Simulation summary

AM05 run on MgZnO2 (R-3m) finished: volume per atom = 9.6 A^3/atom
optB86b-vdW run on ZrPd2In (P63/mmc) finished: volume per atom = 18.5 A^3/atom
rVV10 run on Ge3O4 (P21/c), under uniaxial strain of +1.5% in the [001] direction finished: volume per atom = 13.8 A^3/atom
r2SCANh run on In4AlSb4As (Imm2) finished: volume per atom = 32.2 A^3/atom
PET-OMAD-S (machine-learned potential) run on Ba2IrCu (R3m), (0001) biaxial strain, ε = +0.75% finished: volume per atom = 35.0 A^3/atom
SOGGA11 run on Ag2Al (C2/c) finished: volume per atom = 17.4 A^3/atom
HSE06 hybrid DFT run on Ni3PdIn8 (Pm-3m) finished: volume per atom = 20.2 A^3/atom
HSE06 hybrid DFT run on Be2Zn3CdSe3STe2 (P1) finished: volume per atom = 23.0 A^3/atom
DFT-LDA run on B5As2Sb3 (Imm2) finished: volume per atom = 15.7 A^3/atom
HSE06 hybrid DFT run on LaIrIn2 (Cmcm) finished: volume per atom = 23.3 A^3/atom
EAM (force field) run on Ta3Au2 (I4/mmm) (remark: doubtful: it relaxed to a cell whose proportions differ from the given one's by over 8%) finished: volume per atom = 18.2 A^3/atom
DFT (PBEsol) run on Sn3SiO8 (Immm) finished: volume per atom = 11.1 A^3/atom
HSE06 hybrid DFT run on AlInGa2N2As2 (Pm) finished: volume per atom = 17.3 A^3/atom
vdW-DF2 run on Mg3MoAs4 (Pmn21) finished: volume per atom = 28.3 A^3/atom
DFT (PBEsol) run on D022 TaPd3 (I4/mmm), +3.6% uniaxial strain along [100] finished: volume per atom = 15.1 A^3/atom [expt.: unstrained TaPd3 (I4/mmm): volume 15.01 Å³/atom (diffraction)]
HSE06 hybrid DFT run on RhCuTe4 (P2/m), at 2 gigapascals finished: volume per atom = 24.2 A^3/atom
r2SCAN meta-GGA run on InGaAlAs3 (Imm2) finished: volume per atom = 24.6 A^3/atom
MS-B86bl run on K2MgGeCl6 (R-3) finished: volume per atom = 27.6 A^3/atom
DFT (PBEsol) run on Ti2WC2 (Cm) finished: volume per atom = 11.4 A^3/atom
DFT (PBEsol) run on Pb3O4 (Pbam), under uniaxial strain of +1.5% in the [010] direction finished: volume per atom = 16.8 A^3/atom [expt.: unstrained Pb3O4 (P42/mbc): volume 18.20 Å³/atom (293 K, diffraction)]
r2SCAN+D3(BJ) run on H4SnNCl3 (R3), at 3 gigapascals finished: volume per atom = 16.9 A^3/atom
Stillinger-Weber (force field) run on Zn5S2Se2Te (R3m), -1.5% biaxial strain in the (10-10) plane finished: volume per atom = 22.6 A^3/atom
HSE06 hybrid DFT run on LaScS2 (R-3m) finished: volume per atom = 21.0 A^3/atom
r2SCAN meta-GGA run on Cd4ZnSeTe4 (R3m) finished: volume per atom = 32.6 A^3/atom